Computed values

Ag1 Pd4 Sc3 (space group R-3m), neutral Sc-site vacancy (14-fold site), 32-atom supercell | optB88-vdW | DOS within ~0.4 eV of E_F 0.580 states/eV per atom
(001)-oriented Al12 Si1 surface (space group Im-3), t_film = 11.4 Å | DFT-HSE06 | DOS within ~0.2 eV of E_F 0.335 states/eV per atom
ZnSe (zinc selenide) (space group P4/nmm) | r2SCAN+rVV10 | mean atomic volume 22 A^3/atom [measured: ZnSe (F-43m): volume 22.76 Å³/atom (diffraction)]
Ta16Nb4C15S (space group Cm) | DFT-r2SCAN | DOS within ~0.4 eV of E_F 0.338 states/eV per atom
Au4 Mg1 Y1 Zn2, (11-20) film, thickness of about 9 Å, with substitution of the outermost Au by Cu | DFT-HSE06 | DOS within ~0.2 eV of E_F 0.325 states/eV per atom
Ag2 Ir13 Ta12 (space group C2), two widely spaced dopants | DFT-PBEsol (remark: doubtful: the cells may differ in a second way, such as a distortion that only some of them made, so their differences needn't come from the stated change) | energy change ΔE on forming the pair from isolated defects -0.182 eV
LiTlHgTe2 (space group C2/m), (001) surface, 9.1 Å film | DFT-PBEsol | theoretical electronic band gap 1.2 eV
Ag4 Ca1 P2 (space group P4_2/mnm) | DFT-r2SCAN | DOS within ~0.4 eV of E_F 0.150 states/eV per atom
PdAgF6 (space group P-1), O substituting for F (site 1 of 6), 1 in 36 | DFT-r2SCAN | substitution energy 2.2 eV
ordered Sc2AsSe0.5S0.5 (space group P2/m), Br at the S position, substituted fraction x = 1/4 | DFT-HSE06 | DOS within ~0.4 eV of E_F 0.346 states/eV per atom
Ir1 P1 Te1 (space group Pca2_1), As at the P position, substituted fraction x = 1/8 | MS1 | theoretical largest eigenvalue gap in the neighborhood of the Fermi level 0.878 eV | theoretical highest occupied to lowest unoccupied eigenvalue gap 0.878 eV
(100)-oriented Ag8 Al1 surface (space group I4/mmm), t_film = 8.5 Å | DFT-HSE06 (remark: doubtful: it includes the strain energy of another functional's geometry) | surface energy 0.9 J/m²